1. InAl$_{3}$C$_{3}$ (space group P$\bar{6}$m2): DFT (PBEsol) mass density 4.067 g/cm³, mean nearest-neighbor separation 2.018 Å, lattice parameter a 3.404 Å, length of lattice vector c 9.433 Å, mean first-shell distance ⟨R⟩ for the Al site 2.028 Å
2. hexagonal YPdAl: LAK calculated band-gap energy 0.00 eV
3. CaCu5-type GdCu$_{5}$, ε$_{biax}$ = +2% in the (0001) plane: r2SCAN meta-GGA (remark: doubtful) D(E$_{F}$) 0.783 states/eV per atom, spin polarization near the Fermi level -39.55 %, mean in-plane stress σ$_{∥}$ (positive = tensile) 2.167 GPa
4. In$_{4}$GaSb$_{5}$ (space group I$\bar{4}$m2): DFT-LDA V/N 32.5 Å^3/atom
5. BaTiN2 (space group P-6m2, no. 187): DFT (PBE) mean density of states in a window of roughly ±0.2 eV centred on E$_{F}$ 0.576 states/eV per atom, ⟨v$_{F}$⟩ 2.870 10⁵ m/s, spin polarization near the Fermi level 55.84 %, largest single-site spin moment (m$_{max}$) 0.778 μ_B
6. CdZn$_{5}$SeTe$_{5}$ (space group P3m1): DFT (PBEsol) formation energy from the elements -0.41 eV/atom
7. WZ AlAs: SCAN elastic-constant Debye temperature T$_{D}$ 401.8 K; vs observed: AlAs (F-43m): Debye temperature = 416 K (single crystal)
8. CoRuGeSi (space group P2$_{1}$): PET-OMat-S (machine-learned potential) G$_{VRH}$ 76.28 GPa, Young's modulus (Voigt–Reuss–Hill average) 199.5 GPa
9. Si5C3Ge2 (space group I-4m2), +1.6% biaxial strain in the (001) plane: DFT (PBEsol) V/N 14.0 Å^3/atom
10. TaMo$_{3}$S$_{6}$Se$_{2}$ (space group Imm2), uniaxial [100] strain of -1%: PBE+D3(BJ) strain energy per atom 1.151 meV per atom, stress along the uniaxial loading direction (positive for tension) -2.054 GPa
11. YAlO3 (space group R-3c): DFT (PBEsol) V/N 10.0 Å^3/atom; vs observed: YAlO3 (P63/mmc): volume = 12.34 Å³/atom (diffraction)
12. K2ClI (space group P4/mmm), on the lattice of Tl2ClI: HSE06@PBE calculated band-gap energy 5.21 eV
13. Pb$_{2}$SnSe$_{3}$ (space group Immm): DFT (PBEsol) mass density 7.702 g/cm³, mean nearest-neighbor separation 3.002 Å, lattice parameter a 4.274 Å, lattice constant b 6.051 Å, length of lattice vector c 12.84 Å, mean distance d$_{avg}$ of the 6 nearest atoms from the Se site 3.025 Å
14. PbZrO3 (space group P4mm), +2% biaxial strain in the (001) plane, other dimensions held: PW91 m$_{e}$* 0.35 m_0
15. MgTiO$_{3}$ (space group R3c), same cell size and shape as MgSiO$_{3}$: DFT (PBEsol) calculated band-gap energy 3.73 eV; vs observed: unstrained MgTiO3 (geikielite, R-3): band gap = 3.7 eV
16. BaSrTi2O6 (space group Pm), +0.8% biaxial strain in the (100) plane: DFT (PBEsol) (remark: doubtful) directionally averaged hole effective mass (harmonic mean) 1.166 m_0
17. 2H-WSe$_{2}$, ε$_{biax}$ = +2.4% in the (0001) plane: r2SCAN+rVV10 V/N 21.5 Å^3/atom; vs observed: unstrained WSe2 (P63/mmc): volume = 20.15 Å³/atom (diffraction)
18. Ni3Ga (space group Pm-3m), on the lattice of Ni3Si: CHGNet 0.3.0 (machine-learned potential) G$_{VRH}$ 51.73 GPa, Young's modulus (Voigt–Reuss–Hill average) 145.4 GPa, C$_{11}$ 292.6 GPa, C$_{12}$ 238.8 GPa, C$_{44}$ 79.94 GPa, Poisson's ratio (Voigt–Reuss–Hill average) 0.406; vs observed: unstrained Ni3Ga (Pm-3m): C11 = 191.1 GPa (rectangular parallelepiped resonance), C12 = 123.2 GPa (rectangular parallelepiped resonance), C44 = 107.5 GPa (rectangular parallelepiped resonance)
19. CdCoF4 (space group Cmmm): PET-OMat-S (machine-learned potential) (remark: without LO-TO splitting) ω$_{max}$(Γ) 460 1/cm
20. TaNb$_{5}$P$_{6}$ (space group Cm): PET-MAD-S 1.6 (machine-learned potential) lowest optical-branch frequency at the BZ center (negative for an imaginary mode) 112.1 1/cm
21. Co$_{3}$O$_{4}$ (space group Fd$\bar{3}$m), uniaxial [001] strain of -0.75%: DFT (PBE) (remark: doubtful) strain energy per atom 0.073 meV per atom, stress along the uniaxial loading direction (positive for tension) -0.329 GPa
22. rock-salt LiBr (space group Fm-3m), at 1 GPa: DFT (PBE) calculated band-gap energy 4.96 eV; vs observed: LiBr (rock salt, Fm-3m) at ambient pressure: band gap = 7.6 eV (mostly low-temperature values)
23. Cu$_{3}$AsP$_{2}$Cl$_{2}$ (space group Fmm2), under 3 GPa pressure: RPBE mean density of states in a window of roughly ±0.2 eV centred on E$_{F}$ 0.372 states/eV per atom
24. InGaS$_{2}$ (space group P$\bar{6}$m2): PBE+D3(BJ) C$_{13}$ 12.16 GPa, C$_{33}$ 40.17 GPa, C$_{44}$ 9.82 GPa
25. YSeH (space group P$\bar{6}$m2), ε$_{biax}$ = +1.5% in the (0001) plane: DFT (PBE) relative change in the (0001) interplanar spacing -0.554 %
26. Cs6OBr4 (space group R-3c): AM05 (remark: doubtful: it includes the strain energy of another functional's geometry) formation energy from the elements -1.86 eV/atom
27. HgMoNSb (space group P3m1): r2SCAN meta-GGA mean density of states in a window of roughly ±0.2 eV centred on E$_{F}$ 0.471 states/eV per atom, ⟨v$_{F}$⟩ 4.814 10⁵ m/s
28. Mn$_{3}$FeNi$_{4}$ (space group P4/mmm), ε$_{biax}$ = -1% in the (001) plane: DFT (PBEsol) net magnetic moment μ 2.00 μ_B/atom
29. Al$_{2}$Te$_{3}$ (space group Cc): vdW-DF-cx calculated direct gap E$_{g}$,dir 1.482 eV; vs observed: Al2Te3 (wurtzite, P63mc): optical gap = 2.2 eV (300 K)
30. Sn$_{2}$GeSi (space group R3m), ε$_{biax}$ = +3.6% in the (0001) plane: DFT (PBE) relative change in the (0001) interplanar spacing -1.698 %
31. α-SnO (space group P4/nmm), +3% (001) biaxial strain, out-of-plane dimension fixed: DFT-LDA lowest optical-branch frequency at the BZ center (negative for an imaginary mode) 112.1 1/cm
32. Mn2SeTe (space group P-6m2), +1.6% biaxial strain in the (0001) plane, other dimensions held: PET-OMat-S (machine-learned potential) strain energy per atom 2.530 meV per atom, mean in-plane stress σ$_{∥}$ (positive = tensile) 1.095 GPa